First-principles data

* Zr4Ni2N (Fd-3m): MACE-MPA-0 (machine-learned potential) formation energy per atom -0.79 eV/atom
* SrCu₄As₂ (R-3m), selenium-on-arsenic substitution (Se(As)), 1 in 8: DFT-PBE electronic DOS in a window of about ±0.4 eV centered on the Fermi energy 0.221 states/eV per atom
* akimotoite (MgSiO3) (R-3): SevenNet-0 (machine-learned potential) cell volume per atom 9.1 Å^3/atom [experiment: volume = 8.75 Å³/atom (diffraction)]
* half-Heusler MgCuSn, lithium-on-magnesium substitution (Li(Mg)), 1 in 8: DFT (LDA) (remark: doubtful: it includes the strain energy of another functional's geometry) substitutional energy 0.20 eV